trigonal MgCd2SeTe2 [P3m1, trigonal], -0.8% uniaxial strain along [1-100] by PBEsol (remark: without LO-TO splitting) => highest zone-center phonon frequency 246 cm⁻¹
trigonal Ga2InNSb2 [P3m1, trigonal] by PBEsol => volume 24.2 Å³ per atom
monoclinic VNb2TaO8 [P2/m, monoclinic], -1.5% biaxial strain in the (100) plane by r2SCAN => net magnetic moment 0.22 μB per atom
CdSe [P63mc], on the lattice of CdS by PBE => computed band gap 0.94 eV [measured: unstrained CdSe (P63mc): band gap = 1.8 eV (0 K)]
monoclinic SnGe3Si2As8 [Pm, monoclinic] by LDA => density of states within about 0.4 eV of the Fermi level 0.233 states/eV per atom
trigonal PdNiIn3 [P3m1, trigonal] by PBEsol => volume 18.5 Å³ per atom
wurtzite cadmium(II) sulfide by PBEsol (remark: doubtful) => mean electronic relative permittivity 6.420, long-wavelength refractive index (mean over directions) 2.534 [measured: electronic permittivity = 5.23, refractive index = 2.32]
monoclinic Na2ZnHfO4 [C2/m, monoclinic] by SevenNet-l3i5+D3(BJ) (machine-learned potential) => shear modulus (Hill average) 55.63 GPa, Young's modulus (Hill average) 143.2 GPa, Poisson's ratio (Hill average) 0.287, longitudinal speed of sound in a polycrystal 5.410 km/s, transverse speed of sound in a polycrystal 2.959 km/s, elastic Debye temperature 434.4 K
trigonal In3P2Sb [P3m1, trigonal] by PBEsol => volume 28.3 Å³ per atom
hexagonal B3V3N8 [P-6, hexagonal], -1.5% uniaxial strain along [1-100] by r2SCAN => mean transverse strain 0.527 %
Lu2ScAlO6 [P4/mmm] by HSE06 => computed smallest direct gap 4.207 eV
2H-copper(I) aluminate [P6_3/mmc, hexagonal], +1.2% biaxial strain in the (0001) plane by r2SCAN (remark: without LO-TO splitting) => highest zone-center phonon frequency 848 cm⁻¹ [measured: unstrained CuAlO2 (rhombohedral delafossite, R-3m): highest zone-centre phonon = 767.2 cm⁻¹ (Raman spectroscopy)]
orthorhombic NiCu3 [Pmm2, orthorhombic] by rSCAN (remark: doubtful: it includes the strain energy of another functional's geometry) => formation energy 0.03 eV per atom
trigonal barium silicide, -1.5% biaxial strain in the (0001) plane by PET-MAD-S 1.6 (machine-learned potential) => lowest optical phonon at the zone centre (negative if imaginary) 132.9 cm⁻¹
triclinic Hf3ZrTi2N6 [P-1, triclinic], +1.6% biaxial strain in the (001) plane, other dimensions held by PBEsol (remark: doubtful: it relaxed to a cell whose proportions differ from the given one's by over 8%) => computed band gap 0.00 eV
cubic Gd3AlB [Pm-3m, cubic], on the lattice of Gd3AlC by revPBE => net magnetic moment 4.40 μB per atom
MnSnO3 [R3c], -4.5% biaxial strain in the (0001) plane, other dimensions held by PBEsol => mean distance to the nearest neighbour 1.990 Å, shortest distance from Sn to its first shell of neighbours 2.001 Å, longest distance from Sn to its first shell of neighbours 2.084 Å
trigonal Co2Ni2SiGe [P3m1, trigonal] by PBEsol => net magnetic moment 0.04 μB per atom
magnetite (Fe3O4) [Fd-3m], -2.4% biaxial strain in the (001) plane by PBE (remark: not the ground state) => spin polarisation near the Fermi level -28.22 %, largest spin moment on one atom 3.779 μB, mean in-plane stress, positive in tension -2.154 GPa [measured: unstrained Fe3O4 (Fd-3m): ordered moment = 3.7 μB (powder, for Fe, 298 K, B (octahedral) site, room temperature uncertain)]
orthorhombic AlB7N8 [Pmm2, orthorhombic], at 1 GPa by PBE+D3(BJ) => longest distance from B to its first shell of neighbours 1.509 Å, change in volume -3.068 %
MoP [P-6m2], -1.6% biaxial strain in the (0001) plane by PET-MAD-S 1.6 (machine-learned potential) => volume 14.1 Å³ per atom [measured: unstrained MoP (P-6m2): volume = 14.35 Å³/atom (diffraction)]
monoclinic In2ScGa2AlN6 [Cm, monoclinic], +0.5% uniaxial strain along [001] by MACE-MPA-0 (machine-learned potential) => volume 13.3 Å³ per atom
GaAlBi2 [P-4m2] by PBEsol => volume 31.9 Å³ per atom
Ga3P2As [Imm2] by PBEsol => volume 20.9 Å³ per atom
rhombohedral MnSbO3 [R3m, rhombohedral], -2% biaxial strain in the (0001) plane by RPBE => net magnetic moment 0.80 μB per atom
orthorhombic In2Al3P5 [Imm2, orthorhombic], +1% biaxial strain in the (100) plane by PBEsol => lattice constant a 3.951 Å, lattice constant b 20.12 Å, lattice constant c 5.677 Å, density 3.425 g/cm³, mean distance to the nearest neighbour 2.409 Å, shortest distance from P to its first shell of neighbours 2.371 Å
hexagonal Dy2Ni12As7 [P-6, hexagonal] by PBE => lattice constant a 9.343 Å, lattice constant c 3.835 Å
monoclinic Cd3ZnSe4 [Pm, monoclinic] by r2SCAN => energy relative to the P21 order 7.023 meV/atom
orthorhombic RuCo [Cmmm, orthorhombic] by PBEsol => volume 12.3 Å³ per atom
breithauptite (nickel monoantimonide) [P6_3/mmc, hexagonal], -1% biaxial strain in the (0001) plane by PBEsol => density of states within about 0.2 eV of the Fermi level 0.469 states/eV per atom, mean Fermi velocity 6.459 10⁵ m/s, energy relative to the unstrained cell 2.185 meV/atom, mean in-plane stress, positive in tension -2.255 GPa
beta-indium(II) selenide by r²SCAN+D3(BJ)-ATM => computed smallest direct gap 0.880 eV [measured: band gap = 1.34 eV (12 K, photoluminescence)]
trigonal TaReSe3Te [P3m1, trigonal], at 6 GPa by SCAN (remark: doubtful) => largest spin moment on one atom 0.443 μB